Computed values

crystal & symmetry & system & theory & remark & result & experimental value \\
\hline
BeZnSeTe & P3m1, trigonal & - & MACE-MPA-0 (machine-learned potential) & - & E$_{form}$ -0.5 eV atom⁻¹ & - \\
NaLaZr$_2$O$_6$ & Imm2, orthorhombic & (001) biaxial strain, ε = +2.4% & DFT-PBEsol & - & calculated minimum vertical band gap 3.781 eV & - \\
ZrGeSi$_4$N$_8$ & R3m, rhombohedral & - & DFT (LDA) & - & hole effective mass (harmonic mean over directions) 0.803 m0 & - \\
PdPt$_2$ & P-3m1, trigonal & - & PW91 & - & N(E) within ~0.2 eV of E$_F$ 1.766 states/eV per atom; Fermi-surface average of v$_F$ 3.562 10⁵ m/s & - \\
Lu$_4$AsPSe$_3$ & P-6m2, hexagonal & - & DFT-r2SCAN & - & E$_{form}$ -1.5 eV atom⁻¹ & - \\
InAlO$_3$ & I4/mcm, tetragonal & - & HSE06@PBE & - & calculated minimum vertical band gap 1.946 eV & - \\
hexagonal tungsten disilicide & P6$_2$22, hexagonal & (11-20) biaxial strain, ε = +1% & DFT-PBEsol & - & lowest zone-centre optic mode frequency (negative when imaginary) 149.6 cm-1 & - \\
silicon-II & - & uniaxially strained by +4.5% along [110] & PBE+D3 & - & average volume per atom 15 A^3/atom & unstrained Si (Fd-3m): volume = 20.02 Å³/atom (300 K, diffraction) \\
HfMoO$_4$F$_2$ & Pmmm, orthorhombic & - & PET-OMAD-S (machine-learned potential) & without LO-TO splitting & top zone-centre optical mode 901 cm-1 & - \\
Ta$_3$Se$_8$ & R-3, rhombohedral & - & DFT-PBE & - & average volume per atom 25 A^3/atom & - \\
Co3Au3PdZn & P4mm & on the lattice of Co3Pt3PdZn & AM05 & - & net spin moment 0.7 μ_B/atom & - \\
cesium magnesium chloride & R-3m, rhombohedral & - & SevenNet-0 (machine-learned potential) & - & compression modulus 20 GPa & - \\
In$_3$P$_2$As & C222$_1$, orthorhombic & - & DFT (LDA) & - & calculated electronic band gap 0.0 eV & - \\
Sn$_2$S$_3$O$_{12}$ & R-3, rhombohedral & - & DFT-PBE & - & calculated minimum vertical band gap 2.854 eV & - \\
ordered ScAsSe$_{0.5}$S$_{1.5}$Te & - & two-dimensional structure, with the lattice vectors of Sc$_2$Sb$_2$SeS$_3$Te$_2$ & DFT-HSE06 & - & calculated electronic band gap 1.7 eV & - \\
Li$_2$TlVO$_4$ & P2/c, monoclinic & - & DFT-r2SCAN & - & net spin moment 0.0 μ_B/atom & - \\
silica & Cc, monoclinic & uniaxially strained by -3.6% along [010] & DFT-r2SCAN & - & distance from Si to its farthest first-shell neighbor 1.617 Å; mean transverse strain ε$_{trans}$ -0.409 % & - \\
Al$_3$P$_2$As & I-4m2, tetragonal & - & PBE+D4 & - & hole effective mass (harmonic mean over directions) 0.315 m0; G$_{VRH}$ 46.12 GPa; aggregate Young's modulus Y (VRH) 116.7 GPa; elastic stiffness c11 154.1 GPa; elastic stiffness c12 32.75 GPa & - \\
HfGeSiS$_6$ & P2, monoclinic & - & HSE06@PBE & - & calculated minimum vertical band gap 2.517 eV & - \\
LaMnNi$_4$Sn & P6$_3$/mmc, hexagonal & - & DFT-PBE & - & net spin moment 0.5 μ_B/atom & - \\
BiMn$_2$SbO$_6$ & R3, rhombohedral & spin-polarized, FM & PBE+U & - & net spin moment 0.8 μ_B/atom & - \\
TiTaNbCo$_9$ & P4mm, tetragonal & +2.4% equibiaxial strain in (001), other strain components zero & DFT-PBEsol & doubtful & elastic strain energy 21.53 meV per atom & - \\
Al$_3$B$_2$P$_3$Sb$_2$ & R3m, rhombohedral & at p = 4 GPa & DFT-r2SCAN & doubtful & N(E) within ~0.2 eV of E$_F$ 0.105 states/eV per atom & - \\
Cu$_2$PF & R-3m, rhombohedral & at p = 4 GPa & DFT-PBEsol & - & relative change in volume ΔV/V$_0$ -3.821 % & - \\